Task: estimate the r²SCAN result for AgGaS$_2$ (silver gallium sulfide) in Pna2$_1$.
Answer: volume 21.6 Å³ per atom
Measurements on AgGaS2 (I-42d) find a volume of 21.30 Å³/atom (diffraction).

Q: What does r2SCAN+rVV10 give for the (221) surface of Zr2N in P42/mnm?
A: The surface energy is 2.48 J/m².

Task: estimate the r2SCAN+U result for Cu$_{32}$Cd$_{15}$PdO$_{64}$ in P1.
Answer: density 6.76 g/cm³, energy above competing phases 20 meV/atom and states at Fermi level 0.06 per eV per atom

Q: What does r²SCAN give for Pd$_2$CuAl in Fm$\bar{3}$m?
A: The net magnetic moment is 0.00 μB per atom.

Task: estimate the r²SCAN result for Ca$_3$AlTi$_2$Si$_3$O$_{14}$F in P$\bar{1}$.
Answer: density 3.50 g/cm³, energy above competing phases 4 meV/atom and cohesive energy 6.44 eV/atom

Q: What does r²SCAN give for the (110) surface of YMnIr in Imma?
A: The work function is 3.52 eV.

Task: estimate the r²SCAN result for Be$_2$AsN$_3$ in Cmc2$_1$.
Answer: Fröhlich coupling α of the electrons 0.81, binding of the electrons' large polaron 91.4 meV, mass of the electrons' large polaron 0.673 mₑ, Fröhlich coupling α of the holes 1.29, binding of the holes' large polaron 146.7 meV and mass of the holes' large polaron 1.811 mₑ

Q: What does r²SCAN give for Y$_2$Zn$_3$Ge in Pmc2$_1$?
A: The calculated band gap is 0.00 eV.

Q: What does r²SCAN give for Ba$_2$Ti$_{11}$O$_{24}$ in P1?
A: The shear modulus is 52 GPa and the Young's modulus is 137 GPa.

Task: estimate the r2SCAN+U result for K2Li3FeO4 in P21/c.
Answer: shear modulus 37 GPa and Young's modulus 93 GPa

Task: estimate the r²SCAN result for the (010) surface of orthorhombic perovskite SrNbO$_3$.
Answer: surface energy 1.31 J/m²

Task: estimate the r²SCAN result for the (101) surface of natisite-type lithium titanium silicate.
Answer: surface energy 0.88 J/m²

Task: estimate the the study of adsorption in the RPA (on RPBE's orbitals and structures) result for the (001) surface of tetragonal dimolybdenum nitride.
Answer: energy of CO on one atom less that at its best other site, in the RPA -0.24 eV

Q: What does r²SCAN give for the (100) surface of Ag$_2$HgGeTe$_2$Se$_2$ in C2 (remark: on (100), next to Ag and Se)?
A: The barrier to splitting gaseous H2 in r2SCAN is 1.567 eV, the energy of H2's fragments side by side in r2SCAN is 1.45 eV and the transition-state energy for splitting H2 in r2SCAN is 1.57 eV.

Q: What does r²SCAN give for dilute-limit Zr incorporation in Fe$_2$Ir$_3$ in R$\bar{3}$m?
A: The heat of solution of Zr is -1.35 eV, the heat of solution of Zr at saturation is 1.77 eV and the change of volume by one atom of Zr is 7.1 Å³.

Q: What does GGA-PBEsol give for Ni$_2$HfSi in P6$_3$/mmc?
A: The density is 10.09 g/cm³, the energy above competing phases is 50 meV/atom and the states at Fermi level is 0.72 per eV per atom.

Task: estimate the HSE result for cubic Ge7RuF32 in I-43m.
Answer: calculated band gap 3.56 eV

Q: What does r²SCAN give for Ca2Au3As in Cmce?
A: The bulk modulus is 67 GPa.

Task: estimate the r²SCAN result for the (150) surface of LaAu$_4$Ge$_2$ in Cmmm.
Answer: work function 4.26 eV

Task: estimate the r²SCAN result for Sr$_2$Cu$_2$HfS$_5$ in C2/m.
Answer: net magnetic moment 0.00 μB per atom

Q: What does r²SCAN give for W$_2$Ni$_3$Si Laves phase (remark: the magnetic order is undecided)?
A: The net magnetic moment is 0.26 μB per atom.

Q: What does r²SCAN give for the (130) surface of Ir$_3$Ge$_2$ in Cmcm (remark: on (130), with the saddle 0.05 eV below the gas)?
A: The barrier to splitting gaseous H2O in r2SCAN is 0.00 eV.

Task: estimate the r²SCAN result for 211 MAX phase Hf$_2$AlC.
Answer: shear modulus 114 GPa and Young's modulus 272 GPa

Task: estimate the HSE06 with spin-orbit coupling where it matters, at 300 K result for ordered In$_{0.125}$Ga$_{0.875}$Sb in F$\bar{4}$3m.
Answer: density-of-states mass of the holes in HSE06 0.44 mₑ

Task: estimate the the study of adsorption in HSE06 (starting from r2SCAN's structures) result for the (0001) surface of Sc$_4$In$_2$O$_9$ in P$\bar{3}$c1 (slab: large).
Answer: adsorption energy of F by HSE06 0.953 eV

Q: What does r2SCAN+rVV10 give for Pr$_2$Au$_5$Zn$_5$ in Pmmm?
A: The elongation of the equilibrium shape is 1.09, the flatness of the equilibrium shape is 1, the share of the equilibrium shape on its main form of face is 22 %, the mean surface energy of the equilibrium shape is 1.35 J/m², the formation energy of a 5 nm particle is -0.338 eV per atom and the sphericity of the equilibrium shape is 0.97.

Task: estimate the HSE result for ordered Mg$_{0.5}$Zn$_{0.5}$S in I$\bar{4}$2d.
Answer: calculated band gap 3.95 eV

Task: estimate the HSE result for ordered Cd$_{0.75}$Zn$_{0.25}$O in Pmn2$_1$.
Answer: calculated least direct gap 1.31 eV, calculated band gap with spin-orbit coupling 1.30 eV, density 6.42 g/cm³ and energy above competing phases 18 meV/atom
In experiments on Cd0.75Zn0.25O (alloy, Fm-3m), the optical gap is 2.8 eV.

Q: What does HSE06, of the electrons alone, at long wavelengths give for Hg3W2O9 in P21/m?
A: The birefringence is 0.207 and the refractive index is 1.733.

Q: What does DD-r2SCANH with spin-orbit coupling give for AgGaGe$_2$Se$_6$ in Cc?
A: The calculated band gap is 2.45 eV.
In experiments on AgGaGe2Se6 (phase not stated), the optical gap is 2.32 eV (single crystal, 100 K).

Task: estimate the rev-vdW-DF2 result for Ba (barium) in Fm$\bar{3}$m.
Answer: bulk modulus 9 GPa
Measurements on Ba (bcc, Im-3m) find a bulk modulus of 9.575 GPa (adiabatic).

Q: What does GGA-PBEsol give for the (001) surface of TaNi$_6$Ga in P4/mmm (treated as non-magnetic)?
A: The surface energy is 2.39 J/m².